First-principles data

We ran r2SCAN meta-GGA on chalcopyrite CuInSe2 (I-42d) and found that its volume is 24.6 Å³/atom. When CuInSe2 (I-42d) is measured, the volume is 24.29 Å³/atom (diffraction).

We ran B3LYP on Cu2S4SnTl2 (Ibam, #72) and found that its volume is 25.4 Å³/atom. When it is measured, the volume is 22.58 Å³/atom (175 K, diffraction).